Simulation summary

Formula & Space group & System & experiment & Theory & Remark & Result \\
\hline
GaTlSeTe & P6$_3$mc & - & - & optB88-vdW & doubtful & density of electronic states g(E) within roughly 0.2 eV on either side of the Fermi level 0.080 states/eV per atom \\
Al4P3As & Amm2 & +1.2% uniaxial strain along [010] & - & HSE06 & - & calculated band-gap energy 2.07 eV \\
PtNi3GeSi3 & Pm & - & - & rVV10 & - & density of electronic states g(E) within roughly 0.2 eV on either side of the Fermi level 0.356 states/eV per atom \\
ordered In$_{0.5}$Sc$_{0.5}$N & P3m1 & -2% axial strain in the [1-100] direction & - & PBEsol & - & strain-induced change in total energy 2.540 meV/atom; applied uniaxial stress (σ > 0 for tension) -2.660 GPa \\
Si$_5$Sn & R32 & - & - & PBE & - & atomic volume 18.0 Å^3/atom \\
Pb2SnTiO6 & R3m & - & - & vdW-DF-C09 & - & hole eff. mass (directional harmonic avg.) 0.757 m_0 \\
Bi$_2$MnTe$_4$ & R-3m & +4.5% axial strain in the [11-20] direction & unstrained Bi2MnTe4 (R-3m): ordered moment 4.04 μB (for Mn, 10 K, neutron powder diffraction) & LDA & not the ground state & maximum site-projected spin moment 4.610 Bohr magnetons \\
ordered Ge$_{0.875}$Si$_{0.125}$ & Amm2 & - & - & revPBE & without LO-TO splitting & highest phonon wavenumber at q = 0 (without LO–TO splitting) 358 cm^-1 \\
La$_3$Si$_2$N$_3$O$_4$ & I-4m2 & - & - & PET-OMAD-S (machine-learned potential) & - & incompressibility 144 GPa \\
Mo$_2$NbHf$_2$C$_5$ & I4/mmm & - & - & PBE & - & crystal density 10.24 g/cm³; mean nearest-neighbour (NN) spacing 2.212 Å; lattice constant a 3.186 Å; lattice parameter c 22.43 Å; average of the 6 shortest interatomic distances from the Hf site 2.268 Å \\
TiNi$_4$GeO$_8$ & F-43m & - & - & RPBE & not the ground state & magnetization M 0.57 Bohr magnetons per atom \\
ordered Zr$_{0.5}$Ti$_{0.5}$S$_2$ & P-4m2 & - & - & LDA & - & atomic volume 18.5 Å^3/atom \\
CdS (cadmium sulfide) & P6$_3$mc & - & CdS (F-43m): volume 24.81 Å³/atom (diffraction) & r2SCAN & - & atomic volume 25.5 Å^3/atom \\
Sc3InN4 & P21/m & - & - & PET-OMat-S+D3(BJ) (machine-learned potential) & - & atomic volume 11.6 Å^3/atom \\
wurtzite gallium nitride & P6$_3$mc & - & highest zone-centre phonon 692 cm⁻¹ (300 K, inelastic x-ray scattering) & PET-OMAD-S+D3(BJ) (machine-learned potential) & without LO-TO splitting & highest phonon wavenumber at q = 0 (without LO–TO splitting) 690 cm^-1 \\
AgInTe$_2$ (silver indium telluride) & R3m & - & - & AM05 & - & density of electronic states g(E) within roughly 0.2 eV on either side of the Fermi level 0.196 states/eV per atom \\
TaO$_2$ (tantalum dioxide) & I4$_1$/amd & - & - & PBEsol & - & heat of formation -2.63 eV atom⁻¹ \\
Sr2HfSnO6 & I4/m & +3% biaxial strain in the (001) plane & - & PBEsol & - & atomic volume 13.9 Å^3/atom \\
Cu$_2$LiP$_2$ & I4/mmm & - & - & PBEsol & - & density of electronic states g(E) within roughly 0.2 eV on either side of the Fermi level 0.198 states/eV per atom \\
ordered ZnS$_{0.5}$Se$_{0.5}$ & P3m1 & - & - & PBEsol & - & lattice constant a 3.883 Å; lattice parameter c 19.07 Å; crystal density 4.835 g/cm³; mean nearest-neighbour (NN) spacing 2.362 Å \\
CoFeB$_2$ & Pmn2$_1$ & -0.75% (001) biaxial strain & - & PET-OMat-S (machine-learned potential) & - & atomic volume 7.8 Å^3/atom \\
WTiO$_5$ & I4mm & keeping the SnWO$_5$ lattice & - & r2SCAN+D3(BJ) & doubtful & hole eff. mass (directional harmonic avg.) 1.554 m_0 \\
ordered Ba$_{1.5}$Sr$_{0.5}$Bi & Immm & +1.5% (010) biaxial strain & - & PET-OMat-S (machine-learned potential) & - & strain-induced change in total energy 2.756 meV/atom; mean biaxial stress (tension positive) 0.635 GPa \\
BaMn2Bi2 & I4/mmm & +3.6% biaxial strain in the (100) plane, other dimensions held & unstrained BaMn2Bi2 (ThCr2Si2-type, I4/mmm): ordered moment 3.83 μB (single crystal, for Mn, 4 K, single-crystal neutron diffraction) & PBEsol & - & maximum site-projected spin moment 3.808 Bohr magnetons; strain-induced change in total energy 18.50 meV/atom; mean biaxial stress (tension positive) 2.961 GPa \\